[DFT (PBEsol)] rhombohedral Pt4Au4MgAg7 [R3m]: mean atomic volume = 16.1 Å³ per atom
[HSE06 hybrid DFT] RuCo3Si8 [Fmmm], neutral Ru-on-Si antisite, 24-atom cell, from the pure elements (remark: doubtful: it includes the strain energy of another functional's geometry): E_f = 0.70 eV
[HSE06 hybrid DFT] tetragonal Ta3Mo2 [I4/mmm], (110)-oriented surface, 9.1 Å film: WF = 4.78 eV
[DFT (PBEsol)] cubic ScHfIrCo [F-43m], (110)-oriented surface, 4.5 Å film: DOS within ~0.2 eV of EF = 0.813 states/eV per atom, maximum local spin moment = 0.000 μ_B
[SG4] Ti2VMo5N4 [Pmm2], neutral Ti-on-Mo antisite (site 1 of 5), 24-atom cell, from the pure elements (remark: doubtful: it includes the strain energy of another functional's geometry): E_f = -1.47 eV
[DFT (PBEsol)] orthorhombic Ag3AuS2 [Ibam], (010)-oriented surface, 19.0 Å film: specific surface energy = 0.27 J/m2
[WC] LaCrAs2 [R-3m], (11-20) surface, 6.0 Å film (remark: doubtful: it includes the strain energy of another functional's geometry): specific surface energy = 1.25 J/m2
[DFT (PBEsol)] trigonal HfNbInC [P-3m1], neutral Nb_i, 32-atom cell: DOS within ~0.4 eV of EF = 0.427 states/eV per atom
[GFN1-xTB (tight binding)] tetragonal Ge5C3 [I-42m]: electron effective mass m* = 0.14 m0
[r2SCAN meta-GGA] NiV2Se4, (010) film, about 8 Å thick, with Te for the outermost Se (remark: doubtful): maximum local spin moment = 2.101 μ_B
[DFT-LDA] rhombohedral RhMn3Te8 [R-3m], isolated sheet, 2 layers: DOS within ~0.2 eV of EF = 0.563 states/eV per atom, spin polarisation in the vicinity of the Fermi level = -15.56 %, maximum local spin moment = 2.846 μ_B
[DFT (PBEsol)] orthorhombic CaMg2S3 [Immm]: incompressibility = 71 GPa
[MS-B86bl] A15 niobium-three-tin, Be_Sn, 1 in 8 (remark: doubtful: it includes the strain energy of another functional's geometry): substitution energy E_sub = 1.67 eV
[DFT (PBEsol)] B2 SmTl: mean atomic volume = 29.1 Å³ per atom; vs experimental value: volume = 28.09 Å³/atom (diffraction)
[r2SCAN meta-GGA] Sr2NiCuSb2 [P-6m2]: a = 4.398 angstrom, c = 9.222 angstrom
[DFT (PBEsol)] cubic MgIrNiGa [F-43m]: DOS within ~0.4 eV of EF = 0.397 states/eV per atom, GH = 44.84 GPa, E_Hill = 123.6 GPa, c11 = 185.6 GPa, c12 = 161.3 GPa, c44 = 98.65 GPa